Calculated properties

| formula | symmetry | case | functional | result | experimental value |
|---|---|---|---|---|---|
| ZnS | P3m1 | at 4 GPa | hybrid DFT (HSE06) | atomic volume 19.0 Å³/atom | ZnS (16-layer polytype, P63mc) at ambient pressure: volume = 19.78 Å³/atom (diffraction) |
| trigonal Ru-Pd-Co compound RuPd₃Co₂ | P3m1, No. 156 | - | rSCAN | density of states within about 0.2 eV of the Fermi energy 1.249 states/eV per atom; spin polarization around the Fermi energy -21.58 %; max. atomic spin moment ms 2.238 μB | - |
| tetragonal ordered In₀.₅Ga₀.₅As₀.₅Sb₀.₅ | P4/mmm, No. 123 | under 1 GPa | optB88-vdW | atomic volume 24.8 Å³/atom | - |
| Ni3CuAl4 | Pmmm | on the lattice of Pt3CuAl4 | DFT (r2SCAN) | density of states within about 0.2 eV of the Fermi energy 0.368 states/eV per atom | - |
| tetragonal Fe-Cu-Pd-Ni compound Fe₆Cu₃PdNi₂ | P4/mmm, No. 123 | - | HSE12s | density of states within about 0.4 eV of the Fermi energy 0.379 states/eV per atom; spin polarization around the Fermi energy -45.24 %; max. atomic spin moment ms 3.412 μB | - |
| KCs3I4 | Cmmm | - | DFT (r2SCAN) | Voigt–Reuss–Hill shear modulus 4.72 GPa; VRH Young's modulus 12.26 GPa; polycrystalline Poisson's ratio ν (Hill average) 0.298; polycrystalline longitudinal sound velocity 2.155 km/s; transverse acoustic velocity vT in polycrystalline form 1.156 km/s | - |
| hexagonal B₂N₃Sc | P6₃/m, No. 176 | in the AlB₂N₃ lattice | vdW-DF3-opt2 | electron band mass 0.72 m_e | - |
| cubic magnesium iron hydride (Mg₂FeH₆) | Fm3̄m, No. 225 | shear strain of +2.25% between the [110] and [001] directions | DFT (r2SCAN) | energy relative to the unstrained structure 0.730 meV per atom; shearing stress (τ) 1.453 GPa | - |
| Sn2Ge2SeSTe2 | Pm | - | hybrid DFT (HSE06) | calculated electronic band gap 0.59 eV | - |
| Cu5Au2Al | I4/mmm | - | vdW-DF3-opt2 | atomic volume 13.4 Å³/atom | - |
| trigonal Nb-Mo compound Nb₅Mo₄ | P3̄m1, No. 164 | - | r2SCAN+SOC | density of states within about 0.2 eV of the Fermi energy 0.623 states/eV per atom | - |
| monoclinic ordered CdS₀.₂Se₀.₂Te₀.₆ | Cm, No. 8 | +3% biaxial strain parallel to (001) | DFT (r2SCAN) | atomic volume 32.3 Å³/atom | - |
| Hf2Mg2C | R-3m | - | DFT (LDA) | formation energy from the elements -0.38 eV/atom | - |
| Ge-III | - | +3% biaxial (100) strain at constant perpendicular cell length | revPBE0 | strong-absorption onset (α = 10 μm⁻¹) 1.787 eV; optical reflectance for 589 nm light 51.95 %; real refractive index (589 nm) 6.062; extinction coefficient at 589 nm 0.774; real refractive index (193 nm) 1.046; extinction coefficient at 193 nm 2.906 | unstrained Ge (diamond, Fd-3m): refractive index = 4 (300 K) |
| V11Fe | Immm | - | PET-OMat-S (machine-learned potential) | atomic volume 13.1 Å³/atom | - |
| BaGd2Se3 | C2/m | - | HISS | magnetization M 0.00 μB per atom | - |